DFT results

## tetragonal BiMgBaF (space group P4/nmm, #129), (100) facet, 7.0 Å thick film
PET-MAD-S 1.6 (machine-learned potential) results
E_surf: 0.68 J/m2

## monoclinic MnCa₅P₄ (space group Cm, #8), (010) facet, 4.0 Å thick film
r²SCAN+rVV10 results
remark: not the ground state
conduction band minimum below the vacuum level: 2.26 eV

## tetragonal Sn₆SiO₈ (space group I4̄m2, #119), selenium-for-tin substitution, 1 in every 12 substituted
DFT-LDA results
remark: doubtful: it includes the strain energy of another functional's geometry
substitution energy: 2.36 eV

## Ta3V3SiGe2 (space group P-62m)
DFT-LDA results
remark: doubtful: it includes the strain energy of another functional's geometry
formation energy: -0.44 eV atom⁻¹

## cubic VHf₃C₄ (space group Pm3̄m, #221), manganese-for-hafnium substitution, 1 in every 12 substituted
r²SCAN results
electronic density of states near the Fermi level (within about 0.4 eV): 0.278 states/eV per atom
electron spin polarization in an energy window around EF: 1.31 %
total spin moment ms of the cell: 2.827 μB
highest spin moment of any atom: 2.772 μB

## monoclinic BiMnCaSrO₆ (space group Cm, #8)
PBEsol+DMFT results
maximum long-time d-shell magnetic moment in the paramagnetic phase: 3.190 μB
maximum instantaneous local moment of a d shell: 3.388 μB

## rhombohedral ordered In₀.₂₅Ga₀.₇₅S (space group R3m, #160), neutral interstitial gallium, 32-atom supercell, referenced to the pure elements
DFT-LDA results
remark: doubtful: it includes the strain energy of another functional's geometry
E_form: 1.38 eV

## Ga8Ge (space group C2/m), Sn substituting for Ga (next to 8 Ga and 1 Ge), 1 in 24
BEEF-vdW results
electronic density of states near the Fermi level (within about 0.4 eV): 0.425 states/eV per atom

## tetragonal MnK₂I₅Cl (space group I4mm, #107)
N12 results
highest spin moment of any atom: 2.914 μB

## orthorhombic Ir₂YB₂ (space group Fddd, #70)
SevenNet-0 (machine-learned potential) results
V/N: 14.8 Å³ per atom
expt.: volume = 14.40 Å³/atom (diffraction)

## cubic ordered Mg₀.₇₅Cd₀.₂₅Se (space group P4̄3m, #215), neutral selenium vacancy, 32-atom supercell
HSE results
calculated max. energy gap near EF: 2.685 eV
calculated energy of the lowest unoccupied state relative to the highest occupied state: 2.685 eV

## triclinic Zn₄Cu₇Ni (space group P1̄, #2), neutral copper vacancy (next to 6 Cu and 6 Zn), 24-atom supercell, referenced to the pure elements
AM05 results
remark: doubtful: it includes the strain energy of another functional's geometry
E_form: 1.48 eV